Calculated properties

crystal	symmetry	system	theory	mean atomic volume [A^3/atom]	lab value
C₄TaZr₃	Pm3̄m, cubic	-	DFT-PBEsol	12.2	-
AlBP2	R3m	+1% uniaxial strain along [11-20]	PET-OMat-S (machine-learned potential)	16.3	-
6H-carborundum	-	-0.8% axial strain in the [0001] direction	GFN1-xTB (tight binding)	11.2	unstrained SiC (6-layer polytype, P63mc): volume = 10.36 Å³/atom (diffraction)
B2NP	P-4m2	+3% uniaxial strain along [001]	PET-MAD-S 1.6 (machine-learned potential)	8.9	-